DFT results

SevenNet-0 (machine-learned potential) predicts that Hf3TiN [#221] has a formation energy of -0.82 eV/atom. HSE06 predicts that Sb2Ti4O11 [C2/m] has a density of 4.966 g/cm³, a mean distance to the nearest neighbour of 1.892 Å, a lattice constant a of 14.85 Å, a lattice constant b of 3.719 Å, a lattice constant c of 10.17 Å and a β of the conventional cell of 133.3 °. PBEsol+SOC predicts that CaCoSn [#129] has a density of states within about 0.2 eV of the Fermi level of 0.725 states/eV per atom, a largest spin moment on one atom of 0.752 μB and a largest orbital moment on one atom, in size of 0.054 μB. PBEsol gives RbLiCdS2 [#156] (on the lattice of CsLiCdS2) a calculated smallest direct gap of 1.395 eV. HSE06 gives Hf2W2CN2 [#44] a calculated band gap of 0.00 eV. PBEsol gives NaNbTe2 [#187] a formation energy of -0.62 eV/atom. GAM predicts that Na2CsNbO4 [#121] (on the lattice of Na2TlNbO4) (remark: without LO-TO splitting) has a highest zone-center phonon frequency of 784 cm-1. PET-OMAD-S (machine-learned potential) gives W4Nb3 [#166] a lowest optical phonon at the zone centre (negative if imaginary) of 120.3 cm⁻¹. MACE-MPA-0 (machine-learned potential) gives Cr2NiPt5 [#139] a shear modulus (Hill average) of 108.3 GPa, a Young's modulus (Hill average) of 281.9 GPa, a highest zone-centre vibration of the computed cell of 222.6 cm⁻¹, an energy of mixing from CrPt3 and CrNi3 in the Pm-3m structure of -12.7 meV/atom, a Poisson's ratio (Hill average) of 0.301 and a longitudinal speed of sound in a polycrystal of 4.850 km/s. PBEsol gives Ba3SrH4N4 [Imm2] (remark: doubtful) a static dielectric constant of 18.1. PBE0 gives ordered Ga0.75Al0.25P0.25As0.75 [#156] (+1% biaxial strain in the (0001) plane) a calculated smallest direct gap of 2.172 eV. LDA gives Cr3Si-type V3Ge a volume of 12.7 Å³/atom. Experiment gives it a volume of 13.48 Å³/atom (diffraction). MACE-MPA-0 (machine-learned potential) gives NiAgCu3Al2 [#8] a bulk modulus of 126 GPa. rVV10 gives VZr2Se6 [#162] a volume of 24.3 Å³/atom. r2SCAN+D4 predicts that Rb4OSe [#123] has a lowest optical phonon at the zone centre (negative if imaginary) of 31.52 cm⁻¹, a mean electronic relative permittivity of 3.229 and a long-wavelength refractive index (mean over directions) of 1.797. r2SCAN+rVV10 gives Ca2Ni3Au [R-3m] a volume of 16.3 Å³/atom. r2SCAN+D3(BJ) predicts that Zr3SiO8 [#121] (remark: doubtful: it includes the strain energy of another functional's geometry) has a formation energy of -3.58 eV/atom. GFN1-xTB (tight binding) gives PbSi3CGe3 [#25] a lowest optical phonon at the zone centre (negative if imaginary) of 53.87 cm⁻¹. optB88-vdW+U+SOC predicts that CaMnF6 [#148] has a net magnetic moment of 0.37 μB/atom. MS0 predicts that TiIrAl2 [#65] has a density of states within about 0.4 eV of the Fermi level of 0.582 states/eV per atom. r2SCAN gives VWTi2Si4 [Pmm2] a density of 6.433 g/cm³, a mean distance to the nearest neighbour of 2.567 Å, a lattice constant a of 2.934 Å, a lattice constant b of 7.991 Å, a lattice constant c of 4.875 Å and a mean distance from the V site to its 12 nearest neighbours of 2.707 Å. PBEsol predicts that Zn2HfO4 [#227] has a lowest optical phonon at the zone centre (negative if imaginary) of 105.6 cm⁻¹, a mean electronic relative permittivity of 4.528, a mean lattice thermal conductivity at 300 K of 8.007 W/(m K), a mean lattice thermal conductivity at 300 K with a single isotope of each element of 8.059 W/(m K), a long-wavelength refractive index (mean over directions) of 2.128 and a birefringence (extraordinary less ordinary index) of 0.000. r2SCAN+SOC gives Cs4H3F [I4/mmm] a calculated band gap of 2.77 eV. PBEsol gives ordered Ge0.5Sn0.5VC [#156] (remark: doubtful: the cells may be in different spin or electronic states, so their differences needn't come from the stated change) a net magnetic moment of 0.22 μB/atom. HISS predicts that ordered Sr1.75Ca0.25N [#160] has a lowest optical phonon at the zone centre (negative if imaginary) of 91.99 cm⁻¹. r2SCAN gives B4P2AsSb [#38] (at 2.5 GPa) (remark: without LO-TO splitting) a highest zone-center phonon frequency of 772 cm-1. HSE06 predicts that defect stannite zinc indium selenide has a calculated smallest direct gap of 1.802 eV. When ZnIn2Se4 (I-42m) is measured, the band gap is 1.82 eV (film, 293 K, optical absorption). r2SCAN gives SrCaTi2N4 [P4mm] (remark: without LO-TO splitting) a highest zone-center phonon frequency of 836 cm-1. PBEsol gives ordered Hf0.5Zr1.5Hg [#99] a bulk modulus of 110 GPa. MACE-MPA-0 (machine-learned potential) gives RhPt5 [#65] (+3% biaxial strain in the (010) plane, other dimensions held) (remark: without LO-TO splitting) a highest zone-center phonon frequency of 157 cm-1. r2SCAN gives Sr2AgAuBi2 [#8] a formation energy of -0.78 eV/atom. optPBE-vdW predicts that VNO2F6 [#65] (at 4 GPa) (remark: without LO-TO splitting) has a highest zone-center phonon frequency of 2427 cm-1.